DFT results

## BaCaF₂ in R3̄m, (112̄0) surface plane, 10.9 Å film
GAM results
remark: doubtful: it includes the strain energy of another functional's geometry
surface formation energy: 0.45 J m-2

## Pt3Zn2 in R-3m
DFT-LDA results
DOS near EF (about ±0.2 eV): 0.511 states/eV per atom

## Al₂SrTe₄ in Cccm, Se at the Te position (SeTe) (site 2 of 2), 1 in 24
GGA-PBEsol results
calculated largest spacing between adjacent energy levels near the Fermi level: 1.449 eV
calculated energy separation between the highest filled and lowest empty states: 1.449 eV

## O₄SrW in Cmc2₁, (110) surface plane, 7.5 Å film
GGA-PBEsol results
surface formation energy: 0.61 J m-2

## Ge₂La₃Ni₂ in Immm, (100) surface plane, 4.3 Å film
GGA-PBEsol results
DOS near EF (about ±0.2 eV): 1.150 states/eV per atom

## AlMo₆Ti in Pm3̄, Zn at the Al position (ZnAl), 1 in 4
GGA-PBEsol results
ΔE_sub: 0.84 eV

## Mg3MnO4 in Cmmm
r²SCAN results
unit cell dimension a: 6.051 angstrom
lattice parameter b: 8.541 angstrom
c: 3.006 angstrom

## UAu2 in P6/mmm, (10-10) surface, 4.1 Å film
rVV10 results
remark: not the ground state
DOS near EF (about ±0.2 eV): 1.785 states/eV per atom
spin polarization ratio near the Fermi energy: 74.49 %
highest spin magnetic moment among all atomic sites: 2.763 Bohr magnetons

## SrHfB2C2 in P-3m1, neutral Sr vacancy, 24-atom cell
LAK results
DOS near EF (about ±0.4 eV): 0.220 states/eV per atom

## MgCu2GeTe4 in I-42m
PET-OMAD-S (machine-learned potential) results
bulk elastic modulus: 49 GPa

## FeBi2F8 in C2/m, (110) surface, 11.5 Å film
PBEsol+DMFT results
largest local d moment surviving at long times in the paramagnet: 3.922 Bohr magnetons
largest instantaneous d-shell magnetic moment: 3.932 Bohr magnetons

## MgZr2In in P4/mmm, Zn substituting for Mg, 1 in 8
r2SCAN+SOC results
DOS near EF (about ±0.4 eV): 0.772 states/eV per atom

## ZnIn5Te8 in C2, neutral Te vacancy (site 4 of 4), 28-atom cell
DFT-LDA results
DOS near EF (about ±0.4 eV): 0.108 states/eV per atom

## GaPd₅Y in P4/mmm
GGA-PBEsol results
DOS near EF (about ±0.4 eV): 0.463 states/eV per atom

## FeTi₄ in I4/m, (100) surface plane, 10.6 Å film
GGA-PBEsol results
workfunction: 3.77 eV

## FeGe₈La₄Rh₂Ru in Cm
r²SCAN results
DOS near EF (about ±0.4 eV): 0.417 states/eV per atom
La₂FeRhGe₄–La₂RuRhGe₄ mixing energy (Amm2 endmembers as reference): -1.862 meV atom⁻¹

## AsMgPd₂, (001)-oriented film, about 8 Å thick (on the ordered crystal's own axes), with Zn for the outermost Mg
r²SCAN results
workfunction: 4.92 eV

## Ge₂IrMg₄Rh in P6̄m2, (112̄0) surface plane, 6.4 Å film
HSE results
workfunction: 4.09 eV

## GaPd₂Y₃ in P4/mmm
HSE results
DOS near EF (about ±0.4 eV): 0.479 states/eV per atom

## Ge3SSeTe in Cm, (010) surface, 4.0 Å film
DFT-LDA results
VBM depth below vacuum: 5.04 eV

## In2AlF6 in C2/m, (010) surface, 7.2 Å film
GGA-PBEsol results
surface formation energy: 0.20 J m-2

## Cr6AlP in Pm-3, Bi substituting for P, 1 in 4
r²SCAN results
unit cell dimension a: 4.550 angstrom
average nearest-neighbor distance at the 12-coordinate dopant site: 2.676 angstrom
lattice volume change on a per-atom basis: 3.893 %

## GeNiY₂ in P2₁/m, (010) surface plane, 4.1 Å film
HSE results
calculated smallest valence-to-conduction band gap at the same k-point: 0.375 eV

## OSbSe in C2, two-dimensional crystal, 4 layers
rVV10 results
E_vac − E_CBM: 4.05 eV

## Te₆Ti₃V in R3̄
r²SCAN results
unit cell dimension a: 6.760 angstrom
c: 19.55 angstrom

## Ba₂FeHfO₆ in Fm3̄m, neutral Ba vacancy (VBa), 30-atom cell, from the pure elements
r2SCAN+rVV10 results
remark: doubtful: it includes the strain energy of another functional's geometry
defect formation energy: 9.02 eV

## BaO₃Pd in P6₃mc, (101̄0) surface plane, 14.7 Å film
DFT-LDA results
VBM depth below vacuum: 3.66 eV

## LaPd2GeSb in P4/nmm
HSE12 results
calculated E_gap: 0.00 eV

## CdPb₄STe₄ in R3̄m
PET-OMAD-S (machine-learned potential) results
elastic constant C44: 27.03 GPa
Poisson's ratio νH in the Hill approximation: 0.334
speed of sound (longitudinal, polycrystalline): 2.876 km s⁻¹
isotropic aggregate VS: 1.435 km s⁻¹
Debye temperature (elastic): 153.5 K

## chalcopyrite CuInTe₂
GGA-PBEsol results
cell volume per atom: 29.6 Å3/atom
expt.: volume = 29.33 Å³/atom (diffraction)

## B-O₅Ta₂ in C2/c, Ge at the Ta position (GeTa), 1 in 8
r²SCAN results
ΔE_sub: 7.31 eV

## CuSr₂ in Pnma
r²SCAN results
unit cell dimension a: 6.861 angstrom
lattice parameter b: 4.335 angstrom
c: 15.60 angstrom
density: 3.419 g cm⁻³
average nearest-neighbor distance: 2.912 angstrom
shortest nearest-neighbor distance: 2.468 angstrom